Computed values

[EAM (force field)] Fe3PtNi8 (Pmmm), biaxially strained by +3% in the (001) plane: energy relative to the unstrained cell = 6.603 meV/atom, mean in-plane stress, positive in tension = 2.551 GPa
[rVV10] MgO (P4/mmm) (remark: doubtful): lattice constant c = 3.965 Å
[HSE06@PBE] NaSi2N3 (Cmc21): theoretical band gap = 5.73 eV
[GGA-PBEsol] Ga2Se3 (R-3c): density of states at the Fermi level = 0.016 states/eV per atom
[r²SCAN] HgZnSe2 (P3m1), at 1.5 GPa: volume = 25.4 Å³ per atom
[HSE03] ordered Cd0.5Zn0.5S0.5Se0.5 (P-6m2), in the GeZnSSe lattice: theoretical band gap = 1.46 eV [lab value: Cd0.5Zn0.5S0.5Se0.5 (wurtzite, P63mc): band gap = 2.45 eV (film, 300 K, optical transmission)]
[MACE-MPA-0 (machine-learned potential)] ScLuAl2O6 (P-3m1): volume = 11.0 Å³ per atom
[r²SCAN] ordered Ba0.5Ca0.5HfO3 (Fm-3m), in the BaCaTi2O6 lattice (remark: doubtful): hole mass (harmonic mean over directions) = 0.556 m_e
[optB88-vdW] V3B4 (Immm), +1.6% biaxial strain in the (001) plane: theoretical band gap = 0.00 eV
[GGA-PBE] WC-type ZrS (remark: doubtful): density of states within about 0.2 eV of the Fermi level = 0.119 states/eV per atom
[vdW-DF-cx] TaCr5N6 (P-6m2): volume = 8.5 Å³ per atom
[PET-OMat-S (machine-learned potential)] ordered Cd0.25Hg0.75Te (P-4m2), shear strain of +3% between the [100] and [001] directions (remark: without LO-TO splitting): top optical phonon = 136 cm⁻¹
[r²SCAN+D3(BJ)] TaMoSe4 (P-6m2): energy of formation = -0.83 eV per atom
[r²SCAN] ScIn2GaO6 (R3), +2% biaxial strain in the (0001) plane, other dimensions held: hole mass (harmonic mean over directions) = 1.803 m_e
[PET-MAD-S 1.6 (machine-learned potential)] TiTa2Si6 (C222), [010] axis strained uniaxially by -2%: volume = 13.9 Å³ per atom
[r²SCAN] NiSi2 (Fm-3m): density of states within about 0.2 eV of the Fermi level = 0.271 states/eV per atom, mean Fermi velocity = 6.762 10⁵ m/s